Ta2PbBaO6 in No. 123, -1% isotropic strain within the (001) plane by DFT (PBEsol) -> electronic density of states near the Fermi level (within about 0.2 eV) 0.327 states/eV per atom, strain energy per atom 3.928 meV atom⁻¹, mean biaxial stress (tension positive) -4.610 GPa
Ag3CuBa2O4 in No. 12, +2.4% isotropic strain within the (001) plane by DFT (r2SCAN) -> mean atomic volume 18.5 Å³ per atom
SiO2 in No. 9, +3% shear, axes [010] and [001] by HSE06+BSE -> exciton binding energy (lowest direct state) 1.372 eV, real part of the complex refractive index at 589 nm with excitonic effects 1.535 [experiment: unstrained SiO2 (tridymite, Cc): refractive index = 1.47 (at 589 nm, average over directions); unstrained SiO2 (α-quartz, P3121): exciton binding energy = 0.6 eV (single crystal, approximate, absorption edge minus first exciton peak)]
ordered In0.8Ga0.2As0.6Sb0.4 in No. 44, +0.75% isotropic strain within the (010) plane by PET-OMat-S (machine-learned potential) -> strain energy per atom 0.794 meV atom⁻¹, mean biaxial stress (tension positive) 0.692 GPa
RuCaC in No. 129, 6 GPa by DFT (r2SCAN) -> a-axis length 3.681 angstrom, lattice parameter c 7.606 angstrom, crystallographic density D_x 4.934 g/cm3, mean NN distance 2.363 angstrom, min. Ca–1NN distance 2.960 angstrom, largest Ca–ligand distance in the first coordination shell 3.282 angstrom
MgBa2S3 in No. 164 by DFT (PBEsol) -> Debye temperature (elastic) 260.8 K
Hg4Zn4SeSTe6 in P1, +3.6% biaxial strain in the (001) plane by M08-SO -> theoretical band gap 1.90 eV
MnFe3 in P4/mmm by DFT (r2SCAN) -> electronic density of states near the Fermi level (within about 0.2 eV) 0.596 states/eV per atom, Fermi-surface average of v_F 3.264 10⁵ m/s, spin polarization near E_F 27.68 %, maximum atom-resolved spin moment 2.548 Bohr magnetons
FeCu3S4 in No. 121 by BLYP -> theoretical band gap 0.00 eV
GaFe3C2 in No. 194 by AM05 -> net magnetic moment μ 0.38 μB/atom
C18H16Se2 in P21/c by HSE06+D3(BJ) -> theoretical lowest direct band-gap energy E_dir 3.329 eV
BiIn2S in No. 123 by optB86b-vdW -> electronic density of states near the Fermi level (within about 0.2 eV) 0.369 states/eV per atom, Fermi-surface average of v_F 9.015 10⁵ m/s
GeTiO3 in No. 99 by OFR2 -> mean atomic volume 12.3 Å³ per atom
ordered PbS0.25Se0.75 in No. 166, in the unit cell of Ba4SSe3 by LDA (VWN) -> theoretical lowest direct band-gap energy E_dir 0.736 eV
GaBiTeO6 in No. 149 by hybrid DFT (HSE06) -> theoretical band gap 3.66 eV [experiment: band gap = 3.49 eV (298 K, UV-vis diffuse reflectance)]
Cs2GeCl2At2 in I4/mmm by PET-MAD-S 1.6 (machine-learned potential) -> mean atomic volume 41.0 Å³ per atom